Computed values

Calculations on MnNiP2O7 [No. 5] with r2SCAN+U yield a maximum phonon frequency of 1220 cm⁻¹, a zone-center wavenumber νLO of the highest longitudinal mode of 1208 cm⁻¹, a phonon band centre of 485 cm⁻¹, a first-moment Debye temperature of 930 K, a largest gap in the phonon spectrum of 202 cm⁻¹ and a ZPE of 90.2 meV atom⁻¹.
Calculations on silver(I) selenide [No. 62] with DFT-r2SCAN (remark: may be too low, without LO-TO splitting) yield a maximum phonon frequency of 171 cm⁻¹.
Calculations on PdHo2BaO5 [No. 127] with DFT-r2SCAN yield a maximum phonon frequency of 719 cm⁻¹, a phonon band centre of 282 cm⁻¹, a first-moment Debye temperature of 540 K, a largest gap in the phonon spectrum of 126 cm⁻¹, a ZPE of 52.4 meV atom⁻¹ and a specific heat at constant volume at 298 K of 0.286 kJ/(kg K).
Calculations on CrIn2ZnO6 [No. 1] with r2SCAN+U yield a maximum phonon frequency of 688 cm⁻¹, a zone-center wavenumber νLO of the highest longitudinal mode of 683 cm⁻¹, a phonon band centre of 345 cm⁻¹, a first-moment Debye temperature of 662 K, a largest gap in the phonon spectrum of 0 cm⁻¹ and a ZPE of 64.2 meV atom⁻¹.
With r2SCAN+rVV10, we obtain for γ-SeO2 [Pmc21] a maximum phonon frequency of 958 cm⁻¹, a zone-center wavenumber νLO of the highest longitudinal mode of 958 cm⁻¹, a phonon band centre of 362 cm⁻¹, a first-moment Debye temperature of 695 K, a largest gap in the phonon spectrum of 136 cm⁻¹ and a ZPE of 67.4 meV atom⁻¹.
With DFT-r2SCAN, we obtain for TiTa(PO4)3 [R3c] a maximum phonon frequency of 1279 cm⁻¹, a phonon band centre of 507 cm⁻¹, a first-moment Debye temperature of 973 K, a largest gap in the phonon spectrum of 281 cm⁻¹, a ZPE of 94.3 meV atom⁻¹ and a specific heat at constant volume at 298 K of 0.527 kJ/(kg K).
Calculations on LiCs3F4 [No. 12] with DFT-r2SCAN yield a maximum phonon frequency of 558 cm⁻¹, a phonon band centre of 169 cm⁻¹, a first-moment Debye temperature of 325 K, a largest gap in the phonon spectrum of 98 cm⁻¹, a ZPE of 31.5 meV atom⁻¹ and a specific heat at constant volume at 298 K of 0.382 kJ/(kg K).
Calculations on GaNiDy3Se7 [No. 173] with DFT-r2SCAN yield a maximum phonon frequency of 278 cm⁻¹, a zone-center wavenumber νLO of the highest longitudinal mode of 278 cm⁻¹, a phonon band centre of 135 cm⁻¹, a first-moment Debye temperature of 258 K, a largest gap in the phonon spectrum of 39 cm⁻¹ and a ZPE of 25.0 meV atom⁻¹.
With DFT-r2SCAN, we obtain for SrCF [No. 12] a maximum phonon frequency of 1933 cm⁻¹, a phonon band centre of 301 cm⁻¹, a first-moment Debye temperature of 578 K, a largest gap in the phonon spectrum of 1556 cm⁻¹, a ZPE of 56.0 meV atom⁻¹ and a specific heat at constant volume at 298 K of 0.544 kJ/(kg K).
Calculations on Cu3La3Sb4 [No. 220] with DFT-r2SCAN yield a maximum phonon frequency of 171 cm⁻¹, a zone-center wavenumber νLO of the highest longitudinal mode of 170 cm⁻¹, a phonon band centre of 117 cm⁻¹, a first-moment Debye temperature of 225 K, a largest gap in the phonon spectrum of 0 cm⁻¹ and a ZPE of 21.8 meV atom⁻¹.
With DFT-r2SCAN, we obtain for Ba2Cu2O3 [C2/m] a maximum phonon frequency of 802 cm⁻¹, a zone-center wavenumber νLO of the highest longitudinal mode of 802 cm⁻¹, a phonon band centre of 228 cm⁻¹, a first-moment Debye temperature of 437 K, a largest gap in the phonon spectrum of 269 cm⁻¹ and a ZPE of 42.4 meV atom⁻¹.
Calculations on CaSrBaSeO6 [No. 216] with DFT-r2SCAN yield a maximum phonon frequency of 745 cm⁻¹, a phonon band centre of 331 cm⁻¹, a first-moment Debye temperature of 634 K, a largest gap in the phonon spectrum of 104 cm⁻¹, a ZPE of 61.5 meV atom⁻¹ and a specific heat at constant volume at 298 K of 0.444 kJ/(kg K).
Calculations on InAgCaF6 [No. 102] with DFT-r2SCAN yield a maximum phonon frequency of 527 cm⁻¹, a phonon band centre of 227 cm⁻¹, a first-moment Debye temperature of 436 K, a largest gap in the phonon spectrum of 14 cm⁻¹, a ZPE of 42.3 meV atom⁻¹ and a specific heat at constant volume at 298 K of 0.525 kJ/(kg K).
Calculations on AlCa2GeP [No. 11] with DFT-r2SCAN (remark: may be too low, without LO-TO splitting) yield a maximum phonon frequency of 397 cm⁻¹.
With r2SCAN+U, we obtain for MgNiSi2O6 [C2/c] a maximum phonon frequency of 1137 cm⁻¹, a zone-center wavenumber νLO of the highest longitudinal mode of 1123 cm⁻¹, a phonon band centre of 488 cm⁻¹, a first-moment Debye temperature of 936 K, a largest gap in the phonon spectrum of 83 cm⁻¹ and a ZPE of 90.7 meV atom⁻¹.
Calculations on BiLa3O7 [No. 63] with DFT-r2SCAN yield a maximum phonon frequency of 680 cm⁻¹, a phonon band centre of 276 cm⁻¹, a first-moment Debye temperature of 529 K, a largest gap in the phonon spectrum of 0 cm⁻¹, a ZPE of 51.2 meV atom⁻¹ and a specific heat at constant volume at 298 K of 0.312 kJ/(kg K).
With r2SCAN+rVV10, we obtain for Sn2HgMgAs4 [No. 82] (remark: may be too low, without LO-TO splitting) a maximum phonon frequency of 296 cm⁻¹.
Calculations on diiron arsenide [No. 129] with DFT-r2SCAN yield a maximum phonon frequency of 305 cm⁻¹, a phonon band centre of 172 cm⁻¹, a first-moment Debye temperature of 330 K, a largest gap in the phonon spectrum of 0 cm⁻¹, a ZPE of 32.0 meV atom⁻¹ and a specific heat at constant volume at 298 K of 0.376 kJ/(kg K). Experimentally, Fe2As (P4/nmm) has a Debye temperature of 296 K (polycrystal, calorimetric, low-temperature specific heat).
With DFT-r2SCAN, we obtain for NiCoSi4 [No. 123] a maximum phonon frequency of 441 cm⁻¹, a phonon band centre of 302 cm⁻¹, a first-moment Debye temperature of 579 K, a largest gap in the phonon spectrum of 0 cm⁻¹, a ZPE of 56.1 meV atom⁻¹ and a specific heat at constant volume at 298 K of 0.542 kJ/(kg K).
Calculations on InScMnF6 [No. 149] with r2SCAN+U yield a maximum phonon frequency of 532 cm⁻¹, a zone-center wavenumber νLO of the highest longitudinal mode of 532 cm⁻¹, a phonon band centre of 228 cm⁻¹, a first-moment Debye temperature of 437 K, a largest gap in the phonon spectrum of 23 cm⁻¹ and a ZPE of 42.3 meV atom⁻¹.
With DFT-r2SCAN, we obtain for Ti7NbN8 [Fm-3m] a maximum phonon frequency of 631 cm⁻¹, a phonon band centre of 379 cm⁻¹, a first-moment Debye temperature of 728 K, a largest gap in the phonon spectrum of 202 cm⁻¹, a ZPE of 70.6 meV atom⁻¹ and a specific heat at constant volume at 298 K of 0.552 kJ/(kg K).
Calculations on monocalcium aluminate-II with DFT-r2SCAN yield a maximum phonon frequency of 934 cm⁻¹, a zone-center wavenumber νLO of the highest longitudinal mode of 934 cm⁻¹, a phonon band centre of 440 cm⁻¹, a first-moment Debye temperature of 844 K, a largest gap in the phonon spectrum of 35 cm⁻¹ and a ZPE of 81.9 meV atom⁻¹.
With r2SCAN+rVV10, we obtain for Li2NaCs2I5 [No. 12] a maximum phonon frequency of 316 cm⁻¹, a zone-center wavenumber νLO of the highest longitudinal mode of 316 cm⁻¹, a phonon band centre of 108 cm⁻¹, a first-moment Debye temperature of 207 K, a largest gap in the phonon spectrum of 111 cm⁻¹ and a ZPE of 20.1 meV atom⁻¹.
Calculations on AlGd3O6 [No. 36] with DFT-r2SCAN yield a maximum phonon frequency of 775 cm⁻¹, a zone-center wavenumber νLO of the highest longitudinal mode of 775 cm⁻¹, a phonon band centre of 341 cm⁻¹, a first-moment Debye temperature of 655 K, a largest gap in the phonon spectrum of 59 cm⁻¹ and a ZPE of 63.5 meV atom⁻¹.
Calculations on RhTaGe [No. 62] with DFT-r2SCAN (remark: may be too low, without LO-TO splitting) yield a maximum phonon frequency of 297 cm⁻¹.
Calculations on FeAg3F8 [No. 1] with r2SCAN+U (remark: has imaginary modes; may be too low, without LO-TO splitting) yield a maximum phonon frequency of 538 cm⁻¹.
With DFT-r2SCAN, we obtain for NiBaGe [No. 62] a maximum phonon frequency of 313 cm⁻¹, a phonon band centre of 134 cm⁻¹, a first-moment Debye temperature of 258 K, a largest gap in the phonon spectrum of 19 cm⁻¹, a ZPE of 25.0 meV atom⁻¹ and a specific heat at constant volume at 298 K of 0.266 kJ/(kg K).
Calculations on ZnSr2P2 [No. 72] with r2SCAN+rVV10 yield a maximum phonon frequency of 309 cm⁻¹, a zone-center wavenumber νLO of the highest longitudinal mode of 309 cm⁻¹, a phonon band centre of 164 cm⁻¹, a first-moment Debye temperature of 314 K, a largest gap in the phonon spectrum of 0 cm⁻¹ and a ZPE of 30.4 meV atom⁻¹.
Calculations on ZnAlPSe [R3m] with DFT-r2SCAN yield a maximum phonon frequency of 473 cm⁻¹, a zone-center wavenumber νLO of the highest longitudinal mode of 473 cm⁻¹, a phonon band centre of 230 cm⁻¹, a first-moment Debye temperature of 442 K, a largest gap in the phonon spectrum of 40 cm⁻¹ and a ZPE of 42.9 meV atom⁻¹.
Calculations on bismuth disulfide [No. 12] with r2SCAN+rVV10 yield a maximum phonon frequency of 494 cm⁻¹, a phonon band centre of 174 cm⁻¹, a first-moment Debye temperature of 333 K, a largest gap in the phonon spectrum of 175 cm⁻¹, a ZPE of 32.3 meV atom⁻¹ and a specific heat at constant volume at 298 K of 0.254 kJ/(kg K).
With r2SCAN+rVV10, we obtain for AlInZnTe2Se2 [No. 1] a maximum phonon frequency of 367 cm⁻¹, a zone-center wavenumber νLO of the highest longitudinal mode of 367 cm⁻¹, a phonon band centre of 151 cm⁻¹, a first-moment Debye temperature of 290 K, a largest gap in the phonon spectrum of 91 cm⁻¹ and a ZPE of 28.1 meV atom⁻¹.
Calculations on RuLu3O7 [No. 38] with DFT-r2SCAN yield a maximum phonon frequency of 839 cm⁻¹, a phonon band centre of 332 cm⁻¹, a first-moment Debye temperature of 637 K, a largest gap in the phonon spectrum of 11 cm⁻¹, a ZPE of 61.8 meV atom⁻¹ and a specific heat at constant volume at 298 K of 0.292 kJ/(kg K).